Calculations on Bi2 Zn1 Zr6 (P-62m, #189) with r2SCAN yield a volume of 23 Å^3/atom.

Calculations on As2 In5 N3 (R3m, #160) with r2SCAN yield a lattice parameter a of 3.809 angstrom, a unit-cell edge length c of 48.07 angstrom, a D$_{calc}$ of 6.316 g/cm3 and a nearest-neighbor distance averaged over all atoms of 2.286 angstrom.

With SOGGA11, we obtain for Fe7 Pd2 (P-3m1, #164) a ΔH$_{f}$ of 0.0 eV atom⁻¹.

Calculations on Br1 Cs2 F6 Fe1 (I4/mmm, #139) (ferromagnetic order) with PBEsol+SOC yield a highest spin magnetic moment among all atomic sites of 4.068 μ_B and a magnitude of the largest atomic orbital magnetic moment of 0.014 μ_B.

Calculations on C4 V2 W1 Zr1 (C2/m, #12) with r²SCAN+D3(BJ) yield a volume of 10 Å^3/atom.

Calculations on NaYSSe (R3m) with RPA@r²SCAN (remark: doubtful: it includes the strain energy of another functional's geometry) yield a ΔH$_{f}$ of -2.1 eV atom⁻¹.

With optB86b-vdW, we obtain for Cr1 Ni3 S2 Se2 (Cmm2, #35) an electronic density of states near the Fermi level (within about 0.2 eV) of 1.019 states/eV per atom.

Calculations on C2 Ti1 V2 (Immm, #71) with r2SCAN yield an electronic density of states near the Fermi level (within about 0.2 eV) of 0.383 states/eV per atom.

Calculations on Ir2 Pd3 Ru1 Si3 (Amm2, #38) with r2SCAN yield a volume of 14 Å^3/atom.

Calculations on Ca1 O6 V2 (C2/m, #12) (-1% uniaxial deformation along [010]) with MS0 (remark: doubtful) yield a reciprocal of the direction-averaged inverse hole effective mass of 3.748 m_e.

Calculations on Pb1 Sn1 Te3 Zn1 (I4mm, #107) with MS-PBEl yield a volume of 30 Å^3/atom.

Calculations on B2 RhAl ((001) biaxial strain, ε = +1.5%) with LDA yield a calculated E$_{gap}$ of 0.0 eV.

With rSCAN, we obtain for BaAlBr6 (Fm-3m) (on the lattice of CaAlBr6) an electronic density of states near the Fermi level (within about 0.2 eV) of 1.007 states/eV per atom.

With r2SCAN, we obtain for Cr1 Fe3 Zr4 (P4/mmm, #123) (remark: doubtful: the cell isn't fully relaxed) a total magnetic moment per atom of 0.5 μB/atom.

Calculations on CoIr4Zn (P4/mmm) with r2SCAN yield an electronic density of states near the Fermi level (within about 0.2 eV) of 0.900 states/eV per atom, a spin polarisation near the Fermi level of -0.23 %, a highest spin magnetic moment among all atomic sites of 1.890 μ_B and an orbital moment of the most magnetic element of 0.091 μ_B.

With PBEsol+DMFT, we obtain for Ba2 O5 V2 (P4/mmm, #123) a long-time d-shell moment in the paramagnet (maximum over sites) of 1.280 μ_B, a largest instantaneous d-electron local moment of 1.964 μ_B and a quasiparticle mass enhancement factor m*/m$_{b}$ of 2.744.

With LDA, we obtain for F6 Pb1 Re1 (R-3, #148) a highest spin magnetic moment among all atomic sites of 2.426 μ_B.

Calculations on Nb3 Ta8 (C2/m, #12) (P = 1.5 GPa) with r2SCAN yield a distance from niobium to the furthest atom in its first coordination sphere of 2.864 angstrom and a relative volume change of -0.750 %.

With r2SCAN, we obtain for Ca2 La1 O6 Ta1 (R-3, #148) a bulk modulus of 135 GPa.

Calculations on Al4 Cu2 Ru1 (Cmmm, #65) with HSE06 yield an electronic density of states near the Fermi level (within about 0.2 eV) of 0.219 states/eV per atom, a Poisson's ratio from the Hill-averaged bulk and shear moduli of 0.235, a longitudinal wave speed c$_{L}$ in a polycrystal of 6.791 km s⁻¹, an isotropic aggregate V$_{S}$ of 3.995 km s⁻¹ and an elastic Debye temperature θ$_{D}$ of 542.2 K.

With EAM (force field), we obtain for Al5 Co1 Cu4 (P4/mmm, #123) a volume of 14 Å^3/atom.

Calculations on B19 NbPt with PET-OMAD-S (machine-learned potential) yield a bulk modulus of 225 GPa.

Calculations on Cr1 Mn1 O6 Sn1 (P312, #149) with SCAN+rVV10 yield a total magnetic moment per atom of 0.6 μB/atom.

Experiment gives unstrained Ba2ZrO4 (I4/mmm) a volume of 17.16 Å³/atom (diffraction). With HSE06, we obtain for Ruddlesden-Popper Ba$_{2}$ZrO$_{4}$ (I4/mmm, #139) (+1% uniaxial deformation along [001]) a volume of 17 Å^3/atom.